Computed values

Q: What does DFT-PBE give for LiTi<sub>4</sub>Sn<sub>3</sub> (No. 188)?
A: The computed band gap is 0.00 eV.

Measurements on ZnGeP2 (I-42d) find a band gap of 2.0 eV (single crystal, absorption edge and electroreflectance).
Task: estimate the DFT-HSE06 result for ZnGeP2 (Pmc21).
Answer: computed band gap 1.05 eV

In experiments on WSeS (P3m1), the optical gap is 1.89 eV (film, 1 layer, 4 K, reflectance contrast and photoluminescence).
Task: estimate the DFT-HSE06 result for WSeS (No. 160).
Answer: computed band gap 1.34 eV

Task: estimate the DFT-HSE06 result for CoSiSe (P21/c).
Answer: computed band gap 0.40 eV

Task: estimate the r²SCANh result for KLiSiF<sub>6</sub> (No. 149).
Answer: computed band gap 9.47 eV

Task: estimate the DFT-r2SCAN result for CuGeTeO<sub>6</sub> (No. 5).
Answer: computed band gap 0.87 eV

Experimentally, CdS (P63mc) has a band gap of 2.41 eV.
Task: estimate the DFT-PBE result for CdS (Pm-3m).
Answer: computed band gap 0.00 eV

In experiments on BeAl2O4 (chrysoberyl, Pnma), the band gap is 9.0 eV (single crystal).
Q: What does PBE0 give for BeAl<sub>2</sub>O<sub>4</sub> (No. 164)?
A: The computed band gap is 9.17 eV.

Task: estimate the DD-r²SCANH result for CaBeF<sub>4</sub> (No. 141).
Answer: computed band gap 14.32 eV

Task: estimate the DFT-HSE06 result for TlRhSn<sub>2</sub>S<sub>6</sub> (No. 162).
Answer: computed band gap 1.95 eV

Task: estimate the r²SCAN+rVV10 result for Rb<sub>2</sub>HgNiCl<sub>6</sub> (No. 12).
Answer: computed band gap 1.18 eV

Task: estimate the DD-r²SCANH with spin-orbit coupling result for Y<sub>2</sub>B<sub>4</sub>O<sub>8</sub>(C<sub>2</sub>O<sub>4</sub>) (No. 2).
Answer: computed band gap 7.21 eV

Q: What does DFT-HSE06 give for TlCuHfS<sub>3</sub> (No. 63)?
A: The computed band gap is 1.74 eV.

Q: What does r²SCAN+rVV10 give for ordered AuBr<sub>0.5</sub>Cl<sub>0.5</sub> (No. 12)?
A: The computed band gap is 1.74 eV.

Task: estimate the DFT-r2SCAN result for BaAg<sub>2</sub>P<sub>4</sub> (No. 70).
Answer: computed band gap 0.00 eV

Q: What does DFT-r2SCAN give for ZrOSe (No. 129)?
A: The computed band gap is 1.01 eV.

Task: estimate the DFT-HSE06 result for CsAlCl<sub>4</sub> (No. 82).
Answer: computed band gap 6.97 eV

Q: What does PBE0 give for NaLa(CO3)2 (Pmc21)?
A: The computed band gap is 6.53 eV.

Task: estimate the DFT-HSE06 result for Li<sub>3</sub>Sc<sub>3</sub>Te<sub>2</sub>O<sub>12</sub> (No. 1).
Answer: computed band gap 5.44 eV

Task: estimate the DFT-r2SCAN result for LaNiAl<sub>3</sub> (No. 107).
Answer: computed band gap 0.00 eV

Q: What does DFT-r2SCAN give for TlPF<sub>6</sub> (No. 225)?
A: The computed band gap is 6.86 eV.

In the lab, SiAs (C2/m) shows a band gap of 1.45 eV (powder, diffuse reflectance).
Q: What does DFT-HSE06 give for SiAs (No. 164)?
A: The computed band gap is 0.96 eV.

Task: estimate the DFT-HSE06 result for NaMn<sub>2</sub>HO<sub>2</sub> (No. 44).
Answer: computed band gap 3.30 eV

In experiments on CsH (Fm-3m), the band gap is 4.4 eV (at zero pressure).
Q: What does r²SCAN+rVV10 give for CsH (Pm-3m)?
A: The computed band gap is 0.06 eV.